Calculated properties

Compound, Symmetry, System, Theory, Remark, Result, experimental value
alpha-Sr2CrO4, -, -, DFT-r2SCAN, -, DOS near E_F (about ±0.4 eV) 0.337 states/eV per atom; spin polarization near the Fermi level 99.98 %; maximum atom-resolved spin moment 1.643 μ_B, -
InAl2N3, Cmc21, -, DFT-PBEsol, -, polycrystalline shear modulus in the Voigt-Reuss-Hill approximation 87.36 GPa; aggregate Young's modulus Y (VRH) 224.9 GPa; Poisson's ratio (Hill) 0.287; Vickers hardness (empirical model) 13.19 GPa; aggregate compressional wave velocity V_P 7.750 km s⁻¹; polycrystalline transverse sound velocity 4.235 km s⁻¹, -
cubic ScN, -, "(0 0 1) slab, 11.2 Å thin film", revPBE, -, DOS near E_F (about ±0.2 eV) 0.015 states/eV per atom, -
Zr4CoAu, I422, "(100) surface, 6.7 Å film", DFT-PBE, -, mean NN distance 2.605 Å; film thickness (nucleus to nucleus) 4.910 Å; closest atom–atom distance 2.501 Å, -
tetragonal HfO2, -, -, RPBE, doubtful: it includes the strain energy of another functional's geometry, formation energy from the elements -3.17 eV per atom, "HfO2 (monoclinic, P21/c): formation enthalpy -1113 kJ/mol (298 K)"
MgO2, R-3m, "(11-20) slab, 6.3 Å thin film", MACE-MPA-0 (machine-learned potential), -, specific surface energy 1.34 J m⁻², -
ZrTe5, Cmcm, -, PBE+D3(BJ), -, unit-cell parameter a 3.964 Å; cell length b 14.28 Å; lattice parameter c 13.51 Å; theoretical density 6.336 g/cc; mean NN distance 2.888 Å; avg. interlayer spacing 7.137 Å, "a = 3.96, b = 14.5, c = 13.78 Å (powder X-ray diffraction, on the paper's own axes), density 6.079 g/cm³ (298 K, pycnometry)"
MoP, P-6m2, "(11-20) surface, 8.0 Å film", optB88-vdW, doubtful: it includes the strain energy of another functional's geometry, specific surface energy 2.61 J m⁻², -
B1 InN, -, "(0 0 1) slab, 4.7 Å thin film", DFT-PBEsol, -, mean NN distance 2.295 Å; film thickness (nucleus to nucleus) 2.320 Å; closest atom–atom distance 2.295 Å, -
zinc-blende Si0.5Ge0.5, F-43m, -, AM05, -, calculated energy gap 0.59 eV, "Si0.5Ge0.5 (alloy, amorphous): optical gap 1.43 eV (film, hydrogenated a-Si,Ge:H, about 50 at.% Ge, magnetron sputtered, Tauc plot)"
CoNi6, C2/m, "(1 0 0) slab, 14.9 Å thin film", vdW-DF, -, electron work function 4.29 eV, -
ZnGeN2, P21/c, -, PET-MAD-S 1.6 (machine-learned potential), -, volume 11.9 Å^3/atom, ZnGeN2 (Pna21): volume 11.40 Å³/atom (diffraction)
ZrSSe, P3m1, "2D form, 4-layer-thick film", PBE+D3(BJ), -, mean NN distance 2.600 Å; geometric thickness (center to center of the outermost atoms) 20.75 Å; avg. interlayer spacing 5.897 Å, -
CeNi2B2C, I4/mmm, "(100) surface, 5.4 Å film", PET-OMat-S (machine-learned potential), -, specific surface energy 1.90 J m⁻², -
wurtzite AlP, -, -, DFT-PBEsol, -, calculated minimum direct energy gap 2.313 eV, "AlP (zincblende, F-43m): smallest direct gap 3.62 eV (300 K, excitonic gap, photoluminescence)"
orthorhombic OsB2, Pmmn, "Mn substituting for Os, 1 in 8", MACE-MPA-0 (machine-learned potential), -, energy of substitution -0.31 eV, -